Cs5AgBr4 [No. 139]; GGA-PBEsol; electron band mass: 0.41 m₀
NaPtPS4 [No. 140], at 0.5 GPa; GGA-PBEsol; V/N: 22.5 A^3/atom
CaTlSeI [No. 160]; r²SCAN (remark: doubtful: it includes the strain energy of another functional's geometry); formation enthalpy: -1.53 eV/atom
NiPt [C2/m]; GGA-PBEsol; magnetization M: 0.50 μB/atom [measured: Ni0.5Pt0.5 (alloy, Fm-3m): saturation moment per atom 0.22 μB (average moment per atom)]
BaSrTlTaO6 [F-43m]; GGA-PBEsol; electron band mass: 0.36 m₀
CuHg2GaTe3S [P1]; HSE; orientationally averaged effective hole mass (harmonic average): 0.132 m₀; ΔH_mix relative to CuHg2GaTe4 (I-4) and CuHg2GaS4 (I-4): 19.70 meV per atom
Al2AsSb [No. 156], at 2 GPa; M06-2X; calculated smallest direct gap: 3.095 eV
TlHfS2Cl [P21/m]; HSE; mean separation ⟨d⟩ between hafnium and its 6 closest neighbors: 2.539 Å
SnB2TiS6 [No. 148]; GGA-PBEsol; min. optical phonon freq. at Γ (imag. as negative): 42.13 cm⁻¹
YNbO4 [P2/c]; GGA-PBEsol; electron band mass: 1.83 m₀
Cu3Ni3Sn2 [Fmmm]; r²SCAN; V/N: 13.2 A^3/atom
Au2Al2Se3Te [C2]; GGA-PBEsol; electron band mass: 0.19 m₀